Calculated properties

EAM (force field) predicts that Mo$_5$Ta$_2$ (R$\bar{3}$m, No. 166) (+1% (10$\bar{1}$0) biaxial strain) has a mean atomic volume of 16 Å³ per atom.
PBEsol predicts that Ir$_2$Ti$_4$Si$_3$Ge (Amm2, No. 38) has a mean atomic volume of 15 Å³ per atom.
MACE-MPA-0 (machine-learned potential) predicts that Ni$_3$Ge$_4$ (R$\bar{3}$m, No. 166) has a mean atomic volume of 15 Å³ per atom.
PBEsol predicts that V7Mo2 (C2/m) (+0.75% biaxial strain in the (100) plane) has a mean atomic volume of 14 Å³ per atom.
HSE06 predicts that zircon-type lutetium(III) phosphate has a mean atomic volume of 12 Å³ per atom. In experiments on it, the volume is 11.45 Å³/atom (diffraction).
r2SCAN+D3(BJ) gives C8H18N2S4 (C2/m) a mean atomic volume of 11 Å³ per atom.
PET-OMAD-S (machine-learned potential) gives AlIn$_4$AsSb$_4$ (R3m, No. 160) a mean atomic volume of 32 Å³ per atom.
r2SCAN gives PdRu$_3$Hf$_8$ (P4/mmm, No. 123) a mean atomic volume of 19 Å³ per atom.